First-principles data

cubic Zn₄PdU in No. 216; DFT-r2SCAN; density of states within about 0.2 eV of the Fermi level 1.030 states/eV per atom; spin polarisation near the Fermi level 60.61 %; largest spin moment on one atom 2.781 μB
monoclinic ordered In₀.₇₅Ga₀.₂₅As₀.₇₅P₀.₂₅ in No. 8; M06-2X; calculated smallest direct gap 3.331 eV; median energy of the optical transitions 7.195 eV
orthorhombic ordered Hg₀.₅Zn₀.₅Se₀.₅Te₀.₅ in No. 31, uniaxial strain ε = -1% along [100]; DFT-r2SCAN; volume 28.5 Å³ per atom
C8H10 in Pbca, -1.5% biaxial strain in the (100) plane; HSE06+D3 (remark: doubtful: two programs disagree under rVV10); volume 9.3 Å³ per atom [experiment: unstrained C8H10 (Pbca): volume 9.77 Å³/atom (150 K, diffraction)]
cubic tantalum in No. 229; BEEF-vdW; density of states within about 0.2 eV of the Fermi level 1.387 states/eV per atom; mean Fermi velocity 5.727 10⁵ m/s
tetragonal CdAgY₂ in No. 123, (001) in-plane biaxial strain of +3.6%, no out-of-plane cell relaxation; BLYP; density of states within about 0.2 eV of the Fermi level 1.081 states/eV per atom; mean Fermi velocity 2.606 10⁵ m/s; energy relative to the unstrained cell 25.88 meV/atom; mean in-plane stress, positive in tension 3.987 GPa
rhombohedral Be₃Cd₅Se₆Te₂ in No. 160; DFT-r2SCAN; density 5.299 g/cm³; mean distance to the nearest neighbour 2.482 Å; lattice constant a 4.137 Å; lattice constant c 83.61 Å; mean distance from the Be site to its 4 nearest neighbours 2.419 Å
Pb3CdTe4 in R-3m; DFT-PBEsol; volume 31.7 Å³ per atom
CsTl2NbSe4 in I-42m; AK13 (remark: doubtful); mean electron mass 2.43 electron masses
V3Ir2 in P4/mmm; PET-OMAD-S (machine-learned potential); energy of formation -0.40 eV per atom
IrPd3 in Pm-3m, on the lattice of IrRh3; DFT-PBEsol (remark: doubtful); density of states within about 0.2 eV of the Fermi level 1.271 states/eV per atom; mean Fermi velocity 3.435 10⁵ m/s
tetragonal AlNi₂V in No. 123, ε_biax = +1% in the (001) plane; HISS; density of states within about 0.2 eV of the Fermi level 0.498 states/eV per atom; mean Fermi velocity 4.253 10⁵ m/s; energy relative to the unstrained cell 2.200 meV/atom; mean in-plane stress, positive in tension 3.158 GPa
Cr3Si-type PtV₃; WC; energy of formation -0.43 eV per atom
triclinic ordered Sr₂AsCl₀.₅Br₀.₅ in No. 2; HSEsol; calculated band gap 1.20 eV
monoclinic C₄H₁₀N₁₂O₈ in No. 15, at a pressure of 6 GPa; r2SCAN+D4; hole mass (harmonic mean over directions) 1.920 m_e
tetragonal Hg₇STe₆ in No. 119; DFT-r2SCAN; energy of formation -0.18 eV per atom
tetragonal CdBaAsF in No. 129, uniaxial strain ε = -0.75% along [001]; GW (G0W0 from HSE06); calculated smallest direct gap 1.910 eV
Cd2Zn4S5Te in P3, -4.5% biaxial strain in the (0001) plane; DFT-r2SCAN; calculated smallest direct gap 1.949 eV
orthorhombic W₂B₃ in No. 63, keeping the Cr₂B₃ lattice; DFT-r2SCAN; mean distance to the nearest neighbour 1.894 Å; mean distance from the W site to its first shell of neighbours 2.217 Å
tetragonal CuPd₅ in No. 123; DFT-r2SCAN; bulk modulus 183 GPa
tetragonal CuMg₃Ba₄ in No. 123; DFT-PBEsol; bulk modulus 20 GPa
tetragonal Cu₂ScLuO₂Se₂ in No. 99, at a pressure of 10 GPa; LC-ωPBE; calculated smallest direct gap 7.574 eV
hexagonal phosphorus trifluoride in No. 173, at a pressure of 3 GPa; rev-vdW-DF2 (remark: doubtful); mean electron mass 1.77 electron masses
orthorhombic Ni₇FeB₄ in No. 35; OFR2; density of states within about 0.4 eV of the Fermi level 0.680 states/eV per atom; spin polarisation near the Fermi level -12.91 %; largest spin moment on one atom 1.945 μB
CaMg6La in P-6m2; BEEF-vdW; energy of formation -0.06 eV per atom
PtSi4 in Ccce, at 5 GPa; DFT-r2SCAN; density of states within about 0.2 eV of the Fermi level 0.089 states/eV per atom
PbSnMgSe3 in I4mm; DFT-PBEsol (remark: doubtful: the gap is so narrow that the bands may be inverted); mean electron mass 0.21 electron masses
monoclinic Ga₃Cd₂ZnV in No. 12; vdW-DF2; density of states within about 0.2 eV of the Fermi level 0.351 states/eV per atom
trigonal Mn₂CaSb₂ in No. 164; LDA (VWN) (remark: not the ground state); net moment 1.13 μB per atom
MnCo4Te6 in R-3, -3% biaxial strain in the (0001) plane, other dimensions held; PBEsol+DMFT (remark: not the ground state); largest lasting moment of a d shell in the paramagnet 2.700 μB; largest instantaneous moment of a d shell 3.013 μB
rhombohedral ZnAs₂Te in No. 160; HSE06+D3 (remark: doubtful); mean electron mass 0.22 electron masses
tetragonal ordered RuMoSi₁.₅Ge₀.₅ in No. 99; DFT (LDA); energy of formation -0.35 eV per atom